ScSbSe₂Te (R3m), two-dimensional structure, 2 layers | SCAN (remark: doubtful) | ionization potential 3.85 eV
GeSi₂C₂Sn(0 1 0) (Cm), 6.9 Å film | optB86b-vdW | ionization potential 4.88 eV
ZnSiPAs (R3m), (11-20) surface, 3.9 Å film | PBE+D3 | ionization potential 4.92 eV
BiSbSe₂Te (R3m), two-dimensional structure, 3 layers | PBE+D3(BJ) | ionization potential 5.23 eV
InAl₂BSb₄(112̄0) (R3m), 10.5 Å film | DFT-LDA | ionization potential 4.74 eV
zinc oxide(101̄0), 5.6 Å film | HSE06@PBE | ionization potential 7.36 eV [observed: ionisation energy 7.82 eV ((10-10) face)]
A-type yttrium oxide(0001), 5.8 Å film | HSE06@PBE | ionization potential 7.59 eV
Cs₂FI(1 0 0) (P4/mbm), 4.4 Å film | HSE | ionization potential 4.21 eV
Al₂SeS, two-dimensional structure | GGA-PBE (remark: doubtful) | ionization potential 6.04 eV
Hg₂SSe(112̄0) (P3m1), 8.5 Å film | HSE | ionization potential 6.07 eV
MoTe2, sheet | RPBE | ionization potential 4.77 eV
BiSbS3 (Cm), sheet, 1 layer | PBE+D4 (remark: doubtful) | ionization potential 6.33 eV